Co7Tb2TmB2 (space group P63/mmc) was studied in PBE, where its a equals 5.036 Å and its length of lattice vector c equals 14.19 Å.

rhombohedral GaInO<sub>3</sub> (space group R3c, #161) (+0.8% biaxial strain in the (0001) plane) was studied in PBEsol (remark: without LO-TO splitting), where its highest Γ-point phonon frequency equals 621 cm-1.

Within HSE06, WMo2Si6 (space group C222) (+2% uniaxial strain along [100]) (remark: doubtful: the step to a band edge, which was taken from another method's bands, may not hold here) is found to have a calculated minimum direct band gap of 0.950 eV.

Within PET-OMat-S (machine-learned potential), Hf3Si3N8 (space group R3) is found to have a Hill-averaged shear modulus G<sub>H</sub> of 77.31 GPa, a Hill-averaged Young's modulus of 200.2 GPa, an elastic constant C<sub>11</sub> of 232.8 GPa, an elastic constant C<sub>12</sub> of 100.9 GPa, an elastic constant C<sub>13</sub> of 115.0 GPa and an elastic constant C<sub>33</sub> of 377.1 GPa.

Within PBEsol, D022 vanadium trialuminide is found to have a mean atomic volume of 14 Å³ per atom.

Within PBE, trigonal ordered CuS<sub>0.5</sub>Se<sub>0.5</sub> (space group P3m1, #156) (at 15 GPa) is found to have an electronic DOS in a window of about ±0.4 eV centered on the Fermi energy of 0.297 states/eV per atom.

Within r2SCAN, tetragonal ordered CuAl<sub>0.5</sub>In<sub>0.5</sub>Te<sub>2</sub> (space group I-4, #82) is found to have a mean atomic volume of 29 Å³ per atom.

Within PBE, AlB2-type tantalum diboride is found to have an electronic DOS in a window of about ±0.2 eV centered on the Fermi energy of 0.342 states/eV per atom, a mean Fermi velocity ⟨v<sub>F</sub>⟩ of 8.579 10⁵ m/s, a Hill-averaged shear modulus G<sub>H</sub> of 200.1 GPa, a Hill-averaged Young's modulus of 492.5 GPa, an elastic constant C<sub>11</sub> of 599.2 GPa and an elastic constant C<sub>12</sub> of 147.2 GPa. As measured, it has a shear modulus of 228 GPa (powder) and a Young's modulus of 550 GPa.

tetragonal TaInSr<sub>2</sub>O<sub>6</sub> (space group P4/mmm, #123) was studied in MACE-MPA-0 (machine-learned potential), where its bulk modulus equals 147 GPa.

orthorhombic Ta<sub>2</sub>AlScO<sub>8</sub> (space group Imm2, #44) was studied in PBE, where its harmonic mean of the directional hole effective masses equals 2.179 m0.

AlN (space group Fm-3m) was studied in B3LYP, where its calculated bandgap equals 6.4 eV. In the lab, AlN (2H, P63mc) shows a band gap of 6.2 eV (direct).

A sheet of hafnium disulphide (HfS<sub>2</sub>) was studied in r2SCAN, where its electron affinity equals 5.0 eV.

tetragonal AlLaPbO<sub>4</sub> (space group I4mm, #107) was studied in SevenNet-l3i5 (machine-learned potential), where its lowest ω<sub>opt</sub>(Γ) (< 0 if imaginary) equals 45.89 cm-1.

A sheet of In6Se5S (-1% biaxial strain in its plane) was studied in PBE, where its CBM effective mass equals 0.20 m0.

ringwoodite (magnesium orthosilicate) (-1% uniaxial strain along [001]) was studied in PBEsol, where its density equals 3.564 g/cm^3, its mean nearest-neighbor separation equals 1.778 Å, its shortest O–X distance (X in the first shell) equals 1.671 Å, its d<sub>max</sub> from O to its first coordination shell equals 1.671 Å and its mean ε<sub>trans</sub> equals 0.264 %. Measurements on unstrained Mg2SiO4 (ringwoodite, Fd-3m) find a density of 3.563 g/cm³.

Within SCAN, monoclinic ordered In<sub>0.4</sub>Ga<sub>0.2</sub>Al<sub>0.4</sub>As (space group Cm, #8) (remark: doubtful: it includes the strain energy of another functional's geometry) is found to have a formation energy per atom of -0.4 eV per atom.

Within PBEsol, monoclinic Ti<sub>5</sub>CN<sub>4</sub> (space group C2/m, #12) (-3% biaxial strain in the (001) plane, other dimensions held) is found to have a mean nearest-neighbor separation of 2.051 Å, a shortest Ti–X distance (X in the first shell) of 2.049 Å and a d<sub>max</sub> from Ti to its first coordination shell of 2.124 Å.

Within PBEsol, monoclinic AuMn (space group C2/m, #12) (-1.5% biaxial strain in the (100) plane) is found to have a mean atomic volume of 15 Å³ per atom.

trigonal Al<sub>3</sub>P<sub>2</sub>As (space group P3m1, #156) (-1.2% biaxial strain in the (0001) plane) was studied in HSE06@PBE, where its calculated bandgap equals 1.9 eV.

orthorhombic Zn<sub>2</sub>BeSe<sub>3</sub> (space group Immm, #71) was studied in MACE-MPA-0 (machine-learned potential), where its mean atomic volume equals 18 Å³ per atom.

Within PBEsol, pyrochlore La2Ti2O7 (space group Fd-3m) (+2% biaxial strain in the (001) plane, other dimensions held) is found to have a strain energy of 12.99 meV/atom and an average in-plane stress (tensile positive) of 7.882 GPa.

Ba2InVO6 (space group P4/mmm) was studied in HSEsol, where its calculated bandgap equals 0.0 eV.

Within PBEsol, hexagonal cadmium telluride (CdTe) (space group P6<sub>4</sub>22, #181) is found to have a bulk modulus of 47 GPa. Measurements on CdTe (F-43m) find a bulk modulus of 42.4 GPa.

orthorhombic calcium tin oxide (CaSnO<sub>3</sub>) (space group Amm2, #38) was studied in PBE+D3(BJ) (remark: doubtful: it includes the strain energy of another functional's geometry), where its formation energy per atom equals -2.2 eV per atom.